According to r2SCAN+rVV10, Bi3AsTe6 in R3m has an energy of the cheapest swap of two unlike atoms of -0.21 eV.
At the G₀W₀@r2SCAN level, Ba2ZnUO6 in Fm-3m shows a calculated band gap by G0W0 of 4.33 eV.
According to r2SCAN meta-GGA, GaSnO2 in R-3m (remark: with most of the surface rearranged) has an elongation of the equilibrium shape of 1, a flatness of the equilibrium shape of 1.15, a share of the equilibrium shape on its main form of face of 65 %, a mean surface energy of the equilibrium shape of 0.451 J/m², a formation energy of a 5 nm particle of -1.472 eV per atom and a sphericity of the equilibrium shape of 0.88.
According to DFT (PBEsol), Zr3NbC4 in C2/m has a net magnetic moment of 0.00 μB/atom.
At the r2SCAN meta-GGA level, Y2PbO in I-42d shows a volume of 23.9 Å³/atom.
According to r2SCAN+rVV10, MgBe4Te5 in I-4m2 has a bulk modulus of 55 GPa.
At the r2SCAN meta-GGA level, Ti32C24N8Cl in Cm (spin polarisation off) shows a calculated band gap of 0.00 eV.
According to r2SCAN meta-GGA, the point defect S_{i} in Ca4Ni3(CN)2C in C2/m has a volume that one added S atom takes up of 101.7 Å³ and a change of the cell's net moment with one S atom added of 3.29 μB.
At the the study of a defect in HSE06 (with r2SCAN+rVV10's lattice and size correction) level, the point defect Zr_{Sr} in SrIn2Te2Se2 in Cccm shows a defect's donor level by HSE06, below the conduction-band bottom of 0.55 eV, a defect's acceptor level by HSE06, above the valence-band top of 2.15 eV and a defect's deepest level by HSE06, from the nearer band edge of 0.86 eV.
According to a Pourbaix diagram (r2SCAN, with tabulated energies of ions and oxides), TiPtAl in P63/mmc (pH: 7) has a driving force to decompose in water at pH 7 and 1.23 V of 5.14 eV per atom, a share of its atoms other than O and H that dissolve or leave as gas at pH 7 and 1.23 V of 0.00 % and a volume of the solids with oxygen that it turns into at pH 7 and 1.23 V, over its own of 2.4.
At the r2SCAN meta-GGA level, PrMoN2 in Pnma shows a formation energy of -1.08 eV/atom.
According to HSE06+D3, Ga2BiP in I-42d has a net magnetic moment of 0.00 μB/atom.
At the r2SCAN+rVV10 level, Na2Te2O7 in Imma shows a volume of 12.3 Å³/atom.
According to r2SCAN+rVV10, wurtzite HgTe in P63mc has a volume of 34.8 Å³/atom. Experiment gives HgTe (F-43m) a volume of 33.85 Å³/atom (diffraction).
According to r2SCAN meta-GGA, CaAu6Ge2 in P6/mmm has a density of 11.55 g/cm³, an energy above competing phases of 164 meV/atom, a cohesive energy of 3.49 eV/atom and a states at Fermi level of 0.31 per eV per atom.
At the r2SCAN meta-GGA level, the point defect Li_{i} in Ba5Ga6O14 in Cmc21 (remark: may include the filling of a band) shows a binding energy of one added Li atom of -0.29 eV and a voltage for one added Li atom of -0.29 V.
According to r2SCAN meta-GGA, a WAl(111) slab in Fd-3m has a work function of 4.63 eV.
At the r2SCAN meta-GGA level, Sc4CoNi2 in R-3m shows a volume of 17.4 Å³/atom.
According to r2SCANh, InGa3Nb12O36 in Cm has a formation energy of -2.66 eV/atom.
According to r2SCAN meta-GGA, a Be8Cd8Si16BiAs31(100) slab in P1 (remark: may be polar) has a surface energy of 0.83 J/m2.
According to r2SCAN+rVV10, Ta4N5 in I4/m has a net magnetic moment of 0.00 μB/atom.
At the r2SCAN meta-GGA level, Au2SnF8 in P-1 shows a volume of 14.9 Å³/atom.
According to r2SCAN meta-GGA, Al9Sb8N in P1 has a formation energy of -0.27 eV/atom.
According to r2SCAN meta-GGA, NaCH2ON5·2H2O in C2/c has a formation energy of -0.50 eV/atom.